Simulation summary

Formula	Space group	System	observed	Functional	Volume per atom [Å3/atom]
In5As2Sb3	Imm2	-3% isotropic strain within the (001) plane	-	PET-OMat-S (machine-learned potential)	32.7
sodium yttrium oxide NaYO2	P63/mmc	uniaxially strained by -1% along [11-20]	unstrained NaYO2 (C2/c): volume 13.62 Å³/atom (diffraction)	HSE06	13.9
GaAl2PAs2	I-4m2	+2.4% isotropic strain within the (001) plane	-	GFN1-xTB (tight binding)	22.6
Si4C3Ge	I-42m	-	-	LDA	12.3
potassium calcium magnesium telluride K2CaMg2Te4	C2/m	-	-	PBEsol	33.6
TlGeGaF6	P3	-	-	r2SCAN	16.7
In2Al2NP3	Amm2	-	-	PBEsol	19.8
intermetallic Mg4Pd3AuAl2	C2	-	-	MACE-MPA-0 (machine-learned potential)	18.1
lithium oxide LiO	P42/mnm	-	LiO (P63/mmc): volume 8.37 Å³/atom (diffraction)	LDA	9.1
Li2InBiTe4	P2/m	-	-	r2SCAN	28.7
zirconium platinum antimonide Zr6PtSb2	P-62m	-	-	SevenNet-l3i5 (machine-learned potential)	22.3
HfZr2Co3Zn3In3	Imm2	-	-	PET-MAD-S 1.6 (machine-learned potential)	16.1
lithium niobium osmium silicide LiNbOsSi	F-43m	-	-	PBEsol	13.6
nickel gallium sulfide NiGa2S4	C2/m	uniaxially strained by -4.5% along [010]	-	rVV10	19.6
intermetallic Ta2Mo3	I4/mmm	-	-	HSE06	16.3
EuGe2-type BaSi2	-	-	volume 25.20 Å³/atom (diffraction)	PET-OMAD-S (machine-learned potential)	24.6
BeZnGe2N4	I-4	pressure: 4.5 GPa	-	BEEF-vdW	10.4
tin zinc oxide Sn3ZnO4	Amm2	-3% isotropic strain within the (001) plane	-	r2SCAN+D3(BJ)	16.4
rubidium calcium thorium oxide Rb2CaThO4	P2/m	+3.6% isotropic strain within the (010) plane	-	MS1	19.8
B3 AlP	-	+3% isotropic strain within the (111) plane	-	optPBE-vdW	21.9
Cs4TeSe	P4/mmm	-	-	PBEsol	52.1
nickel germanide Ni2Ge	P63/mmc	+1% isotropic strain within the (0001) plane	-	PBEsol	11.6
TlAsF6	R-3m	-	-	LDA	14.0
intermetallic ZrAu	P4/nmm	-	-	r2SCAN	19.9